DFT results

Formula, Space group, System, Functional, Remark, Calculated electronic band gap [eV], expt.
S1 Se5 Sn3, "P3m1, no. 156", -, optB88-vdW, -, 0.36, "S1 Se5 Sn3 (alloy, P-3m1): optical gap = 1.41 eV (300 K, piezoreflectance)"
ordered W0.25Mo0.75Se2, "Pmm2, no. 25", -, HSE06@PBE, -, 1.33, -
ordered In0.5Ga0.5S, "R3m, no. 160", -, LDA, -, 0.71, -
ordered Si2.5Ge0.5N4, "Cc, no. 9", +6.75% shear deformation between [001] and [010], PBEsol, -, 3.99, -
LiInO2, I41/amd, at 20 GPa, PBEsol, -, 2.43, "LiInO2 (tetragonal, I41/amd) at ambient pressure: band gap = 4.0 eV (powder, UV-vis diffuse reflectance)"
In2GaN3, Cm, "+2.4% uniaxial strain along [001], other dimensions held", PBE, -, 0.00, -
Ni1 Ru1 Si4, "R-3m, no. 166", at 3 gigapascals, WC, -, 0.00, -
Al1 Ga2 N4 Sc1, "P-42m, no. 111", at 4 gigapascals, mBJ, -, 3.89, -
Co4 Hf1 Si4 Zr1, "C2/m, no. 12", "ε_[100] = -1%, uniaxial", PBEsol, -, 0.00, -
In2Ge2O7, Fd-3m, -1.2% uniaxial strain along [111], PBE, -, 1.16, unstrained In2Ge2O7 (C2/m): band gap = 4.43 eV
Ag2CdIn, Pmm2, -, PBE, -, 0.00, -
O3 Sr1 Ti1, "P63/mmc, no. 194", "ε_[1-100] = +2%, uniaxial", HSE06, -, 3.33, "O3 Sr1 Ti1 (perovskite): band gap = 3.2 eV (n-type anode, band-gap light photon energy)"
paraelectric LiNbO3, -, -, HSE03, -, 3.55, "LiNbO3 (trigonal, R3c): band gap = 4.0 eV"
ordered Al0.75Ga0.25As, "R3m, no. 160", -, PBE, -, 1.05, "Al0.75Ga0.25As (alloy, F-43m): band gap = 2.0 eV (300 K, indirect, Schottky barrier photoresponse)"
wurtzite MgTe, -, -, GW (G0W0@PBE), -, 3.71, "band gap = 3.49 eV (β, wurtzite, direct)"
ordered PbS0.9Se0.1, "C2/m, no. 12", "ε_[001] = +4.5%, uniaxial", r2SCAN+rVV10, doubtful: the cell's symmetry or starting geometry may have kept it from a lower structure, 0.35, -
trigonal Se, P3221, "+3% uniaxial strain along [11-20], other dimensions held", PBE+D3(BJ), -, 0.51, "unstrained Se (grey (trigonal), P3121): band gap = 1.8 eV"
PbSiCSn, P3m1, at 8 GPa, LDA, -, 0.00, -
O3 Pb1 Ru1, "Pm-3m, no. 221", -, rSCAN, -, 0.00, -
Li1 Na1 Nb2 O6, "R3, no. 146", -, HSE06@PBE, -, 5.08, -
Ge1 S1 Sn1 Te1, "R3m, no. 160", +2.25% shear deformation between [1-100] and [0001], LDA, -, 0.29, -
I1 Sb1 W1, "P-6m2, no. 187", -, rev-vdW-DF2, -, 0.00, -
O3 Sb1 Tl1, "R-3, no. 148", -, B3LYP, -, 3.83, -
Li2 Mg1 O7 Ta2, "I4/mmm, no. 139", -, LDA, -, 2.09, -
baddeleyite-type TiO2, P21/c, -, r2SCAN+D3(BJ)-ATM, -, 2.68, "TiO2 (anatase, I41/amd): band gap = 3.2 eV (bulk)"
Ge1 O6 Si2, "C2/c, no. 15", in the SnSi2O6 lattice, PBEsol, -, 2.84, -
ordered SnSe0.5Te0.5, "Amm2, no. 38", -3% (001) biaxial strain, TPSS, -, 0.00, -
graphite (C), P63/mmc, -, rVV10, -, 0.00, "band gap = 0.0 eV (graphite, 0 K)"
yellow InI3, -, -, PBE0, -, 3.64, "band gap = 2.71 eV (powder, diffuse reflectance)"
B4 Ba1 Li8 O12 Sr1, "Cmmm, no. 65", -, HSE06@PBE, -, 5.73, -
ThPd2Si2, I4/mmm, +1.6% biaxial strain in the (001) plane, PBEsol, -, 0.00, -
Mo1 S4 Se2 W2, -, two-dimensional crystal, HSE06@PBE, -, 2.36, -